With r2SCAN, we obtain for BeO (space group F-43m) (-1% biaxial strain in the (110) plane) a mean atomic volume of 6.8 Å3/atom. Experimentally, unstrained BeO (P63mc) has a volume of 6.90 Å³/atom (diffraction).

Calculations on rock-salt InN (space group Fm-3m) (+1.5% uniaxial strain along [110]) with optB88-vdW yield a mean atomic volume of 13.4 Å3/atom. When unstrained InN (P63mc) is measured, the volume is 15.39 Å³/atom (diffraction).

With HSE06, we obtain for ordered KNa₀.₅Li₀.₅S₀.₅Se₀.₅ (space group Pmm2) (+1% biaxial strain in the (100) plane) a calculated band gap of 3.45 eV.

With PBEsol, we obtain for BeZn5SSe5 (space group Pm) (remark: without LO-TO splitting) a highest phonon wavenumber at q = 0 (without LO–TO splitting) of 479 1/cm.

With PET-OMat-S (machine-learned potential), we obtain for Ga₃AgSc₂ (space group Pmm2) a min. optical phonon freq. at Γ (imag. as negative) of 68.62 1/cm.

With PBEsol, we obtain for AlNi₃Ti₂ (space group P4/mmm) (on the lattice of Ti2Ru3Al) a mean NN distance of 2.611 Å and an average nearest-neighbor distance at the 8-coordinate Ni site of 2.618 Å.

With r2SCAN, we obtain for Pb5HgTe6 (space group C2/m) a density ρ of 8.186 g/cm³, a mean NN distance of 3.181 Å, a lattice constant a of 7.920 Å, a unit cell dimension b of 13.70 Å, a lattice parameter c of 7.946 Å and an angle β between the conventional lattice vectors a and c of 109.6 deg.

Calculations on ordered Sn₀.₂Si₀.₈C (space group Imm2) with PBEsol (remark: doubtful) yield a one-third of the trace of the high-frequency dielectric tensor of 7.736, a directionally averaged lattice thermal conductivity κL at 300 K of 123.8 W/m-K, a lattice thermal conductivity (κxx + κyy + κzz)/3 at 300 K with one isotope per element of 145.9 W/m-K and a long-wavelength index of refraction (isotropic average) of 2.781.

With PET-OMAD-S (machine-learned potential), we obtain for ZnMg₅S₂Se₂Te₂ (space group P1) a min. optical phonon freq. at Γ (imag. as negative) of 45.25 1/cm.

Calculations on LuSeF (space group P4/nmm) (on the lattice of LaSeF) with SCAN0 yield a calculated band gap of 3.47 eV.

Calculations on Mg7ZnGe4 (space group P-43m) with PBEsol yield a mean atomic volume of 20.9 Å3/atom.

Calculations on YSCl (space group Pmmn) with LDA yield a mean atomic volume of 24.4 Å3/atom.

Calculations on PtCuMoW (space group Pmmm) with LDA yield a min. optical phonon freq. at Γ (imag. as negative) of 99.64 1/cm.

With r2SCAN, we obtain for ordered LiCdP₀.₅As₀.₅ (space group R3m) a calculated lowest direct band-gap energy E_dir of 0.729 eV.

Calculations on CuPt-ordered GaP₀.₅As₀.₅ (space group R3m) (+1% biaxial strain in the (0001) plane) with HSE06 yield a calculated band gap of 1.76 eV. In the lab, unstrained GaP0.5As0.5 (alloy, F-43m) shows a band gap of 2.05 eV.

With optB88-vdW, we obtain for AgIrS2 (space group R-3m) a mean atomic volume of 20.0 Å3/atom.

With EAM (force field), we obtain for TaW7 (space group P4/mmm) a Voigt–Reuss–Hill shear modulus of 144.9 GPa, an isotropic Young's modulus in the Voigt–Reuss–Hill (VRH) scheme of 373.4 GPa, a c11 of 491.6 GPa, a c12 of 190.4 GPa, a c13 of 202.8 GPa and a c33 of 473.3 GPa.

With r2SCAN, we obtain for MgYNO (space group Pmc21) a calculated band gap of 1.96 eV.

Calculations on SnHfTa₂Se₈ (space group C2/m) with rVV10 yield a mean atomic volume of 25.5 Å3/atom.

Calculations on AlB₄N₅ (space group I-4m2) (+1% uniaxial strain along [110]) with r2SCAN yield a mean atomic volume of 6.7 Å3/atom.

Calculations on MgSr₂N₆C₆O₆ (space group R-3) with r2SCAN yield a mean atomic volume of 10.6 Å3/atom.

With r2SCAN, we obtain for Hf₂N₂Se (space group P6₃/mmc) a calculated lowest direct band-gap energy E_dir of 2.193 eV.

Calculations on AuPt₂ (space group I4/mmm) with rSCAN (remark: doubtful: it includes the strain energy of another functional's geometry) yield a ΔHf of 0.05 eV/atom.

Calculations on Ti₂N₂O (space group C2/m) with BEEF-vdW yield a mean atomic volume of 11.1 Å3/atom.